MS2 run on rhombohedral CdK₄P₂ (R3̄m), +0.8% [112̄0] uniaxial strain (remark: doubtful) finished: orientationally averaged effective hole mass (harmonic average) = 2.393 m₀
DFT (PBEsol) run on monoclinic ordered Cd₀.₂₅Zn₀.₇₅O (Cm), ε_biax = -2% in the (100) plane (remark: doubtful: the gap is so narrow that the bands may be inverted) finished: orientationally averaged effective hole mass (harmonic average) = 0.178 m₀
revTPSS run on perovskite CrO₃Y, ε_biax = +2% in the (100) plane (remark: not the ground state) finished: orientationally averaged effective hole mass (harmonic average) = 2.667 m₀, max. atomic spin moment m_s = 2.775 Bohr magnetons; vs lab value: CrO3Y (Pnma): ordered moment 2.45 μB (for Cr, at 12 K, by neutron diffraction, on a powder)
DFT (PBE) run on wurtzite InP (P6₃mc) finished: orientationally averaged effective hole mass (harmonic average) = 0.126 m₀, Voigt–Reuss–Hill shear modulus = 30.92 GPa, Young's modulus E in the Hill approximation = 79.04 GPa, C11 = 104.3 GPa, C12 = 42.21 GPa; vs lab value: InP (F-43m): shear modulus 34 GPa, Young's modulus 89 GPa; InP (P63mc): hole mass 0.81 m_e (nanostructure, along c, magneto-photoluminescence up to 29 T)
DFT (PBEsol) run on 21R-CSi, +1.5% [11̄00] uniaxial strain, lateral dimensions fixed finished: orientationally averaged effective hole mass (harmonic average) = 0.567 m₀, elastic strain energy = 3.475 meV/atom, axial stress under uniaxial loading (tensile positive) = 7.193 GPa; vs lab value: unstrained CSi (6H, P63mc): hole mass 1 m_e
LAK run on monoclinic N₆Sc₅Y (P2/m) finished: orientationally averaged effective hole mass (harmonic average) = 0.360 m₀
DFT (PBE) run on rhombohedral MgO₆Zn₅ (R3), ε_biax = -1% in the (0001) plane finished: orientationally averaged effective hole mass (harmonic average) = 0.636 m₀
DFT (PBEsol) run on rhombohedral HfO₈SiSn₂ (R3m) finished: orientationally averaged effective hole mass (harmonic average) = 3.163 m₀